DFT results

cubic InAl [Pm-3m, #221]; GGA-PBE (remark: without LO-TO splitting); highest optical phonon frequency at Γ 150 cm⁻¹
beta-PdZn [P4/mmm, #123]; GGA-PBEsol; frequency of the lowest Γ-point optical mode (negative values denote imaginary frequencies) 179.2 cm⁻¹
monoclinic WGeSiO₆ [P2, #3], at 3 GPa; rev-vdW-DF2; mean atomic volume 15 Å^3/atom
wurtzite ZnTe [P63mc], -1% uniaxial strain along [0001]; bond-order (force field); mean atomic volume 27 Å^3/atom; vs observed: unstrained ZnTe (P63mc): volume 27.59 Å³/atom (diffraction)
rhombohedral CdHgS₂ [R3m, #160], +1% [11-20] uniaxial strain; Stillinger-Weber (force field); ΔE vs. the undeformed cell 0.680 meV atom⁻¹; uniaxial normal stress (compression negative) 0.865 GPa
SrGa2 [P6/mmm]; PET-OMat-S (machine-learned potential); mean atomic volume 26 Å^3/atom
orthorhombic GeZr₂O₆ [C222, #21]; HSE06 hybrid DFT; computed lowest direct band-gap energy E_dir 6.195 eV
InCu3O2 [R-3m], at 7.5 GPa; LDA (VWN); density of electronic states g(E) within roughly 0.2 eV on either side of the Fermi level 0.121 states/eV per atom
rhombohedral Ni₄GeSi₃ [R3, #146], (10-10) biaxial strain, ε = -3%; GGA-PBE; density of electronic states g(E) within roughly 0.2 eV on either side of the Fermi level 0.373 states/eV per atom; ΔE vs. the undeformed cell 14.87 meV atom⁻¹; average in-plane stress (tensile positive) -6.053 GPa
MgSiO3 [R3c], +1.5% uniaxial strain along [0001]; DFT-LDA; computed VBM–CBM gap 4.8 eV; vs observed: unstrained MgSiO3 (enstatite, Pbca): band gap 8.8 eV (300 K, normal-incidence specular reflectance)
orthorhombic Sn₄SSe₃ [Pmmm, #47]; GGA-PBE; computed VBM–CBM gap 0.0 eV; vs observed: Sn4SSe3 (alloy, Pnma): band gap 0.99 eV (77 K)
In₆Se₅S, nanosheet, uniaxially strained by -1% along a shortest lattice vector; PBE+D3(BJ); CBM effective mass 0.19 m_0
HfNbTiN3 [Imm2]; GGA-PBEsol; ΔH_f -1.7 eV/atom
tetragonal Na₂MnZnSb₂ [P-4m2, #115], (001) biaxial strain, ε = +1%; GGA-PBE; mean atomic volume 25 Å^3/atom
orthorhombic RuNiGe₂ [Pmc2₁, #26], (001) biaxial strain, ε = +1.2%; r2SCAN meta-GGA; longest Ni–X distance (X = first-shell neighbor) 2.499 angstrom; ε_zz (z normal to the (001) plane) -0.898 %
orthorhombic FeCo₂Ni₄Ag [Pmm2, #25]; MACE-MPA-0 (machine-learned potential); frequency of the lowest Γ-point optical mode (negative values denote imaginary frequencies) 114.6 cm⁻¹
trigonal Mo₂S₃Se [P3m1, #156]; DFT-LDA; mean atomic volume 17 Å^3/atom
tetragonal Sr₂LaNbO₆ [I4/m, #87]; GGA-PBEsol; CBM effective mass 0.84 m_0
orthorhombic Pb₂Zr₂N₃F₃ [Pmmm, #47], at 15 GPa; GGA-PBE; longest F–X distance (X = first-shell neighbor) 2.251 angstrom; volumetric strain -9.928 %
orthorhombic K₂Au₃ [Immm, #71], (001) biaxial strain, ε = +3.6%; DFT-LDA; mean atomic volume 26 Å^3/atom; vs observed: unstrained K2Au3 (Immm): volume 27.04 Å³/atom (diffraction)
orthorhombic HfPtSi [Pnma, #62], -1.5% [001] uniaxial strain; GGA-PBEsol; computed VBM–CBM gap 0.0 eV
trigonal Li₂CaSiO₄ [P3₁21, #152], +2.4% [0001] uniaxial strain; GGA-PBEsol; unit-cell parameter a 4.901 angstrom; cell parameter along the c axis 12.38 angstrom; crystal density 2.825 g cm⁻³; mean distance to the closest neighbouring atom 1.805 angstrom; d_min(Li–first shell) 1.889 angstrom; longest Li–X distance (X = first-shell neighbor) 1.957 angstrom
monoclinic InGaAl₂As₂Sb₂ [C2, #5]; SevenNet-l3i5 (machine-learned potential); ΔH_f -0.3 eV/atom
beta-Cu₂P₂O₇; DFT-LDA; magnetic moment per atom 0.1 Bohr magnetons per atom